Formula, Space group, Case, Theory, Remark, Result, experiment
O1-nickel(IV) oxide, P-3m1, +1.5% uniaxial strain along [0001], rVV10, doubtful: it relaxed to a cell whose proportions differ from the given one's by over 8%, mean atomic volume 10.1 A^3/atom, -
monoclinic yttrium orthoniobate, -, -, HSE06, -, mean atomic volume 12.2 A^3/atom, volume = 12.36 Å³/atom (diffraction)
hexagonal CaLaScCu6, P6/mmm, -, PBEsol, -, D_calc 6.300 g/cm^3; mean nearest-neighbour distance 2.590 Å; lattice parameter a 7.314 Å; lattice constant c 6.887 Å; average of the 12 shortest interatomic distances from the Sc site 2.948 Å, -
hexagonal Fr2ZnCdAs2, P-6m2, "+1.5% biaxial strain in the (0001) plane, other dimensions held", HSEsol+SOC, -, E_strained − E_unstrained 4.920 meV/atom; average of the two in-plane principal stresses (tension taken as positive) 1.525 GPa, -
cubic V3Cu, Pm-3m, on the lattice of V3Au, LAK, -, mean density of states in a window of roughly ±0.2 eV centred on E_F 1.675 states/eV per atom; mean Fermi speed 2.080 10⁵ m/s, -
tetragonal Co2PtPd, P4/mmm, -, PBEsol, -, wavenumber of the lowest-lying optical phonon at the Brillouin zone centre (negative if imaginary) 65.46 1/cm, -
monoclinic HgSbSe2I, C2/m, -, HSE06, -, D_calc 6.367 g/cm^3; mean nearest-neighbour distance 2.658 Å; lattice parameter a 15.01 Å; b 4.172 Å; lattice constant c 10.12 Å; lattice angle β of the conventional cell 91.04 deg, -
orthorhombic SrCuCd2F8, Cmmm, -, PBEsol, -, E_f -2.37 eV/atom, -
rhombohedral Mn4Co8Sn3Si, R-3m, -, PBEsol, -, mean atomic volume 12.3 A^3/atom, -
COSe, R3m, +1.5% biaxial strain in the (10-10) plane, rVV10, doubtful, orientationally averaged effective hole mass (harmonic average) 2.138 m_e, -
rhombohedral Mg5ZnSSe5, R3, -, PET-OMAD-S (machine-learned potential), -, compression modulus 50 GPa, -
monoclinic VMoB2, Cc, -, PET-OMat-S (machine-learned potential), -, v_t (polycrystal) 5.267 km/s; elastic Debye temperature θ_D 810.9 K, -
orthorhombic Ga2Sb2Se3Te3, Imm2, on the lattice of Sc2Sb2Se3Te3, HSE06, -, mean density of states in a window of roughly ±0.2 eV centred on E_F 0.283 states/eV per atom, -
trigonal TiWAl10, P312, +0.5% biaxial strain in the (0001) plane, HSE06, doubtful, largest local spin magnetic moment μ_spin 0.881 μB, -
monoclinic Sn5Si4C3, Pm, -, PET-OMat-S (machine-learned potential), -, Voigt–Reuss–Hill shear modulus 39.56 GPa; Young's modulus E in the Hill approximation 99.53 GPa; ν (Hill average) 0.258; longitudinal sound speed in the polycrystalline material 4.937 km/s; v_t (polycrystal) 2.820 km/s; elastic Debye temperature θ_D 340.1 K, -
CaRhCoP2, I-4m2, at 12 GPa, PBEsol, -, computed energy gap 0.00 eV, -